First-principles data

SnZnSe2 (space group P6_3mc, No. 186), isolated sheet, 1L by r²SCAN (remark: doubtful) → E_vac − E_CBM 4.90 eV
Sc6RuGe2(10-10) (space group P-62m, No. 189), slab thickness = 6.2 Å by r²SCAN → average distance from each atom to its closest neighbor 2.709 Å, film thickness t from the outermost nuclear positions 4.779 Å, shortest interatomic distance d_min 2.652 Å
ScRh6As4 (space group P-6m2), neutral Rh vacancy (11-fold site), 33-atom cell, from the pure elements by rev-vdW-DF2 (remark: doubtful: it includes the strain energy of another functional's geometry) → E_form 0.29 eV
Sc4RhPd2Au (space group R-3m, No. 166) by GGA-PBEsol → density of electronic states g(E) within roughly 0.2 eV on either side of the Fermi level 0.654 states/eV per atom, arithmetic mean of the Voigt and Reuss shear moduli 41.86 GPa, aggregate Young's modulus Y (VRH) 113.2 GPa, stiffness matrix element C11 186.6 GPa, stiffness matrix element C12 103.9 GPa, stiffness matrix element C13 93.98 GPa
V2MoAl (space group P4_2/mmc, No. 131), Re(Mo), 1/8 substitution by BEEF-vdW (remark: doubtful: it includes the strain energy of another functional's geometry) → substitution energy E_sub -0.54 eV
Y2AuCuSi2(11-20) (space group P-6m2, No. 187), slab thickness = 6.3 Å by GGA-PBEsol → specific surface energy 1.69 J m-2
In3Al2PSb4 (space group R3m, No. 160) by GGA-PBEsol (remark: without LO-TO splitting) → top zone-centre optical mode 409 cm^-1
Sr2CoO2Cl2 (space group I4/mmm), Fe substituting for Co, 1 in 5 by BEEF-vdW → density of electronic states g(E) within roughly 0.4 eV on either side of the Fermi level 0.312 states/eV per atom, degree of spin polarisation around E_F -73.52 %, total magnetization of the cell 13.36 Bohr magnetons, largest atomic spin magnetic moment 3.357 Bohr magnetons
ditantalum silicide (space group Pnma, No. 62), neutral Va(Ta) (9-fold site), 24-atom host supercell by r²SCAN → density of electronic states g(E) within roughly 0.4 eV on either side of the Fermi level 0.366 states/eV per atom
ZrVMoGe2 (space group Pmc2_1, No. 26) by LAK → density of electronic states g(E) within roughly 0.4 eV on either side of the Fermi level 0.641 states/eV per atom
Ta7Fe6(10-11) (space group R-3m, No. 166), slab thickness = 8.4 Å by GGA-PBEsol → specific surface energy 3.37 J m-2
In2PbF4, neutral Pb(In) in a sheet, relative to the pure elements, supercell of 28 atoms by PET-OMat-S (machine-learned potential) → E_form 1.09 eV
Hf2TiMoN2 (space group Amm2), (010) surface, 3.7 Å film by GGA-PBEsol → density of electronic states g(E) within roughly 0.2 eV on either side of the Fermi level 1.053 states/eV per atom
K2CdGeSeS3 (space group Cm, No. 8) by r²SCAN → average volume per atom 25.5 Å3/atom
reidite (zirconium orthosilicate) (space group I4_1/a, No. 88), Cr(Zr), 1/8 substitution by HSE (remark: doubtful: it includes the strain energy of another functional's geometry) → substitution energy E_sub 8.05 eV
CdHg2Se2Te(100) (space group Cmc2_1, No. 36), slab thickness = 13.2 Å by LDA → E_vac − E_CBM 4.78 eV
orthorhombic MgGeN2 (space group Pna21), Zn substituting for Mg, 1 in 8 by GW (G0W0 from r2SCAN) → calculated largest gap near E_F 4.279 eV, calculated energy gap between occupied and unoccupied states 4.279 eV; vs lab value: MgGeN2 (Pna21): band gap 4.28 eV (film, optical transmittance)
Y5Ga3 (space group C2/m, No. 12), neutral Va(Y) (site 4 of 4), 32-atom supercell, Y-rich conditions by BEEF-vdW (remark: doubtful: it includes the strain energy of another functional's geometry) → E_form 2.59 eV
Rb2PdF2Cl2 (space group Pmm2, No. 25), neutral Cl(i), 28-atom host supercell by r²SCAN → greatest distance moved by any host atom 0.175 Å
GeSi11 (space group C222) by GFN1-xTB (tight binding) → calculated largest gap near E_F 0.417 eV, calculated energy gap between occupied and unoccupied states 0.417 eV
pyrochlore lanthanum zirconate, Mn(Zr), 1/8 substitution by r²SCAN → total magnetization of the cell 3 Bohr magnetons, largest atomic spin magnetic moment 2.747 Bohr magnetons
M'-gadolinium tantalate(010), slab thickness = 10.9 Å by PBEsol+SOC → calculated E_gap 3.05 eV
HfPdCuSi2 (space group I-4m2, No. 119) by PET-OMat-S (machine-learned potential) → formation enthalpy -0.58 eV/atom
RuCoCuAl(110) (space group F-43m, No. 216), slab thickness = 8.2 Å by HISS → calculated E_gap 0.00 eV